First-principles data

LAK run on AuCuSn₂ (P-31m, No. 162) (remark: doubtful: it includes the strain energy of another functional's geometry) finished: formation energy = 0.1 eV/atom
PET-MAD-S 1.6+D3(BJ) (machine-learned potential) run on InGa5S6 (Cm) finished: compression modulus = 37 GPa
GGA-PBE run on rock-salt germanium(II) selenide finished: atomic volume = 23 A^3/atom [experimental value: GeSe (Pnma): volume = 22.57 Å³/atom (diffraction)]
HSE06@PBE run on alpha-potassium tetrahydridoborate (F-43m, No. 216), +2% [110] uniaxial strain, lateral dimensions fixed finished: calculated E_gap = 7.4 eV